Calculated properties

GGA-PBEsol predicts that HfO$_2$ (P4$_2$/nmc) (under biaxial strain of +3% in the (110) plane, other dimensions fixed) has a calculated electronic band gap of 4.58 eV. When HfO2 (phase not stated) is measured, the band gap is 5.6 eV (approximate, gate dielectric).
evGW0@r²SCAN predicts that Bi$_4$O$_7$ (P$\bar{1}$) ((001) plane strained biaxially by -2%) has a calculated electronic band gap of 2.45 eV. In experiments on unstrained Bi4O7 (P-1), the band gap is 1.89 eV (optical gap quoted from earlier work).
M08-SO predicts that AgCuSrSiSSe$_3$ (P1) has a calculated electronic band gap of 3.79 eV.
HSE06+D3(BJ) gives GaLa$_2$SbTe$_6$ (Cm) (at the lattice parameters of La$_2$InSbTe$_6$) (remark: doubtful: this method may have relaxed the cell to another structure than the given one) a calculated electronic band gap of 0.71 eV.
GGA-PBEsol gives AlTa$_2$Zr$_3$C$_2$ (P3m1) a calculated electronic band gap of 0.00 eV.
DSH gives In3Al3Sb2As4 (P3m1) a calculated electronic band gap of 0.99 eV.
HISS+SOC predicts that RuLuNaH$_6$ (F$\bar{4}$3m) (shear strain of +6.75% between the [110] and [001] directions) has a calculated electronic band gap of 4.64 eV.
HISS predicts that SnIn$_2$S$_5$ (P1) has a calculated electronic band gap of 3.08 eV.